With DFT-PBEsol, we obtain for ZnBaCO3F2 (P63/m, #176) a volume of 12.3 Å³ per atom. Experiment gives it a volume of 12.56 Å³/atom (diffraction).

Calculations on Zn2MgSrH4F4 (Cmmm, #65) with DFT-PBEsol yield an electron effective mass of 0.40 electron masses.

Calculations on FeSi-type AlPd (-1% biaxial strain in the (001) plane) with DFT-r2SCAN yield a density of states within about 0.2 eV of the Fermi level of 0.252 states/eV per atom, an energy relative to the unstrained cell of 2.573 meV/atom and a mean in-plane stress, positive in tension of -2.977 GPa.

With SOGGA11, we obtain for Ba2SrLa3N3O3 (Cm) a mean electronic relative permittivity of 6.287 and a long-wavelength refractive index (mean over directions) of 2.507.